Simulation summary

compound & space group & system & theory & remark & result & expt. \\
\hline
ReFeNi$_2$ & Pmmm & - & PBEsol & not the ground state & average DOS within approximately ±0.4 eV of the Fermi level 1.131 states/eV per atom; highest spin magnetic moment among all atomic sites 2.181 μ_B & - \\
HfZr$_4$TiN$_6$ & Cm & - & PBE & - & average DOS within approximately ±0.4 eV of the Fermi level 0.300 states/eV per atom & - \\
NbIr & Pmma & constrained to the WIr lattice & r2SCAN & doubtful & Fermi velocity averaged over the Fermi surface 4.640 10⁵ m/s & - \\
GeSSe & - & 2D form & revPBE & doubtful: the gap is so narrow that the bands may be crossed or inverted & calculated minimum direct band gap 0.250 eV & - \\
Zr3Mo3Si2 & R32 & +2% biaxial strain in the (0001) plane & LDA & - & average DOS within approximately ±0.2 eV of the Fermi level 1.017 states/eV per atom & - \\
SbP$_2$ & P2$_1$/m & - & PBE+D3(BJ) & - & a-axis lattice constant 4.127 Å; unit-cell edge length b 3.761 Å; c-axis length 7.806 Å; volumetric mass density 5.169 g cm⁻³; average nearest-neighbor distance 2.407 Å; lattice angle β of the conventional cell 103.1 deg & - \\
ordered HfSn$_{0.5}$Si$_{0.5}$O$_4$ & I$\bar{4}$m2 & +1% isotropic strain within the (100) plane & HSE06@PBE & - & calculated electronic band gap 4.79 eV & - \\
GaP & Pa-3 & - & PET-MAD-S 1.6 (machine-learned potential) & - & mean atomic volume 18.8 Å3/atom & GaP (F-43m): volume 20.24 Å³/atom (diffraction) \\
CrNbSe4 & - & sheet & PBEsol & - & magnetic moment 0.41 μ_B/atom & - \\
Ag$_2$CdSn & P3m1 & -1.5% isotropic strain within the (10$\bar{1}$0) plane & PBE & - & mean atomic volume 21.4 Å3/atom & - \\
ordered In$_{0.5}$Ga$_{0.5}$S & - & 2D form, -1.5% in-plane uniaxial strain perpendicular to the shortest lattice vector & PBE0@PBE & doubtful & EA 3.41 eV & - \\
MgCdHgSe3 & P3m1 & - & PBEsol & - & bulk elastic modulus 50 GPa & - \\
IrPtO$_4$ & P$\bar{3}$m1 & +1.6% isotropic strain within the (0001) plane & LDA & - & average DOS within approximately ±0.2 eV of the Fermi level 0.463 states/eV per atom & - \\
ordered Si$_{0.5}$Sn$_{0.5}$ & P$\bar{3}$m1 & - & GFN1-xTB (tight binding) & - & Voigt–Reuss–Hill shear modulus 15.95 GPa; polycrystalline Young's modulus (Hill) 43.71 GPa; C$_{11}$ 74.36 GPa; C$_{12}$ 40.25 GPa; C$_{13}$ 41.96 GPa; C$_{33}$ 119.1 GPa & - \\
Cd$_2$AsI & P3m1 & +4.5% shear deformation between [0001] and [1$\bar{1}$00] & PBE+D3(BJ) & - & min. optical phonon freq. at Γ (imag. as negative) 24.01 1/cm & - \\
LaRu$_3$Sn$_2$ & P6/mmm & - & WC & - & average DOS within approximately ±0.2 eV of the Fermi level 1.153 states/eV per atom; spin polarization near E$_F$ -13.40 %; highest spin magnetic moment among all atomic sites 0.281 μ_B & - \\